1. B1 titanium(IV) carbide: PET-OMAD-S (machine-learned potential) longitudinal wave speed cL in a polycrystal 9.839 km/s, isotropic aggregate VS 5.593 km/s, elastic Debye temperature θD 862.4 K [experiment: longitudinal speed of sound 10.09 km/s (ceramic, 96% dense, pulse-echo ultrasonic), transverse speed of sound 6.1 km/s (ceramic, 96% dense, pulse-echo ultrasonic), Debye temperature 845 K (calorimetric, per gram-atom of alloy, low-temperature heat capacity)]
2. rock-salt calcium monoselenide, +1% [001] uniaxial strain: PBEsol longitudinal wave speed cL in a polycrystal 4.985 km/s, isotropic aggregate VS 2.974 km/s, elastic Debye temperature θD 333.6 K
3. W7Ta in Im-3m: MACE-MPA-0 (machine-learned potential) longitudinal wave speed cL in a polycrystal 5.405 km/s, isotropic aggregate VS 2.764 km/s, elastic Debye temperature θD 363.9 K
4. B2 CdSc: PET-OMAD-S (machine-learned potential) longitudinal wave speed cL in a polycrystal 4.209 km/s, isotropic aggregate VS 2.196 km/s, elastic Debye temperature θD 264.6 K
5. IrRu3 in Pm-3m: PBEsol longitudinal wave speed cL in a polycrystal 6.675 km/s, isotropic aggregate VS 3.965 km/s, elastic Debye temperature θD 548.6 K
6. copper tantalum telluride in P-43m: PET-OMAD-S (machine-learned potential) longitudinal wave speed cL in a polycrystal 2.831 km/s, isotropic aggregate VS 1.613 km/s, elastic Debye temperature θD 181.9 K
7. Zn2Nb in Fd-3m: PET-MAD-S 1.6 (machine-learned potential) longitudinal wave speed cL in a polycrystal 5.327 km/s, isotropic aggregate VS 2.970 km/s, elastic Debye temperature θD 401.0 K
8. Au3AgMg4Sb4 in P-43m: PBEsol longitudinal wave speed cL in a polycrystal 3.706 km/s, isotropic aggregate VS 1.763 km/s, elastic Debye temperature θD 209.3 K
9. Nb4Fe4Sb3As in P-43m: PBEsol longitudinal wave speed cL in a polycrystal 5.965 km/s, isotropic aggregate VS 3.226 km/s, elastic Debye temperature θD 421.0 K
10. L12 Cu3Pt, P = 4.5 GPa: PBEsol longitudinal wave speed cL in a polycrystal 4.831 km/s, isotropic aggregate VS 2.254 km/s, elastic Debye temperature θD 329.3 K
11. Sc4Ag3Rh in Im-3m: PBEsol longitudinal wave speed cL in a polycrystal 4.803 km/s, isotropic aggregate VS 2.383 km/s, elastic Debye temperature θD 301.2 K
12. half-Heusler LiZnAs in F-43m: PBEsol longitudinal wave speed cL in a polycrystal 4.975 km/s, isotropic aggregate VS 3.023 km/s, elastic Debye temperature θD 387.0 K
13. WNbC in Pmn21: PBEsol longitudinal wave speed cL in a polycrystal 6.465 km/s, isotropic aggregate VS 3.611 km/s, elastic Debye temperature θD 510.2 K
14. Al2CuPt in P3m1: PBEsol longitudinal wave speed cL in a polycrystal 4.648 km/s, isotropic aggregate VS 2.192 km/s, elastic Debye temperature θD 302.2 K
15. dimagnesium plumbide in Fm-3m: PET-OMAD-S (machine-learned potential) longitudinal wave speed cL in a polycrystal 3.698 km/s, isotropic aggregate VS 2.176 km/s, elastic Debye temperature θD 240.8 K [experiment: Debye temperature 274 K]
16. fluorite-type Ga2Pt in Fm-3m: PET-OMAD-S (machine-learned potential) longitudinal wave speed cL in a polycrystal 3.874 km/s, isotropic aggregate VS 1.607 km/s, elastic Debye temperature θD 209.4 K
17. Pb3La in Pm-3m: PET-OMAD-S (machine-learned potential) longitudinal wave speed cL in a polycrystal 2.291 km/s, isotropic aggregate VS 0.902 km/s, elastic Debye temperature θD 98.51 K
18. zinc-blende aluminum monophosphide in F-43m, +2% [111] uniaxial strain: PBEsol longitudinal wave speed cL in a polycrystal 7.863 km/s, isotropic aggregate VS 4.447 km/s, elastic Debye temperature θD 536.4 K [experiment: unstrained AlP (F-43m): Debye temperature 687 K (300 K)]
19. B1 yttrium monosulphide: PET-OMAD-S (machine-learned potential) longitudinal wave speed cL in a polycrystal 5.518 km/s, isotropic aggregate VS 2.870 km/s, elastic Debye temperature θD 350.5 K [experiment: longitudinal speed of sound 5.794 km/s (single crystal, isotropic average of ultrasonic single-crystal elastic constants), transverse speed of sound 3.18 km/s (from the elastic constants, on a single crystal), Debye temperature 358 K (single crystal, calorimetric, low-temperature specific heat)]
20. NaCl-type hafnium monoboride: PET-OMAD-S (machine-learned potential) longitudinal wave speed cL in a polycrystal 5.303 km/s, isotropic aggregate VS 3.068 km/s, elastic Debye temperature θD 423.0 K
21. Ag3CuI4 in P-43m: GFN1-xTB (tight binding) longitudinal wave speed cL in a polycrystal 3.312 km/s, isotropic aggregate VS 1.412 km/s, elastic Debye temperature θD 146.3 K
22. ordered Al0.75Ga0.25Sb in P-43m: PET-OMAD-S (machine-learned potential) longitudinal wave speed cL in a polycrystal 4.322 km/s, isotropic aggregate VS 2.503 km/s, elastic Debye temperature θD 269.2 K
23. half-Heusler GaLiSi: PBEsol longitudinal wave speed cL in a polycrystal 6.135 km/s, isotropic aggregate VS 3.826 km/s, elastic Debye temperature θD 492.0 K
24. CsCl-type RuGa: PET-OMAD-S (machine-learned potential) longitudinal wave speed cL in a polycrystal 5.537 km/s, isotropic aggregate VS 2.903 km/s, elastic Debye temperature θD 407.6 K
25. AuCu3-type ScIn3 in Pm-3m: PET-OMAD-S (machine-learned potential) longitudinal wave speed cL in a polycrystal 3.657 km/s, isotropic aggregate VS 1.899 km/s, elastic Debye temperature θD 225.9 K
26. A15 Nb3Sb: PET-OMAD-S (machine-learned potential) longitudinal wave speed cL in a polycrystal 5.467 km/s, isotropic aggregate VS 2.995 km/s, elastic Debye temperature θD 379.5 K [experiment: Debye temperature 345 K (by calorimetry)]
27. wurtzite aluminium nitride in P63mc, -0.75% [11-20] uniaxial strain: PBEsol longitudinal wave speed cL in a polycrystal 10.57 km/s, isotropic aggregate VS 6.056 km/s, elastic Debye temperature θD 916.5 K [experiment: unstrained AlN (P63mc): longitudinal speed of sound 10.72 km/s (ceramic, hot pressed, 2 um grains, 1% voids), transverse speed of sound 6360 m/s, Debye temperature 1150 K (298 K)]
28. ScAg2Mg in Fm-3m: PET-OMAD-S (machine-learned potential) longitudinal wave speed cL in a polycrystal 4.245 km/s, isotropic aggregate VS 2.155 km/s, elastic Debye temperature θD 272.4 K
29. TiMo3 in Pm-3n: EAM (force field) longitudinal wave speed cL in a polycrystal 6.625 km/s, isotropic aggregate VS 3.597 km/s, elastic Debye temperature θD 470.7 K
30. pyrite-type osmium(IV) sulfide in Pa-3: PET-OMAD-S (machine-learned potential) longitudinal wave speed cL in a polycrystal 6.162 km/s, isotropic aggregate VS 3.619 km/s, elastic Debye temperature θD 488.3 K
31. ordered Rb0.75K0.25I in Pm-3m: PBEsol longitudinal wave speed cL in a polycrystal 2.297 km/s, isotropic aggregate VS 1.243 km/s, elastic Debye temperature θD 114.1 K
32. ordered InSb0.75P0.25 in P-43m: PET-OMAD-S (machine-learned potential) longitudinal wave speed cL in a polycrystal 3.641 km/s, isotropic aggregate VS 1.884 km/s, elastic Debye temperature θD 197.6 K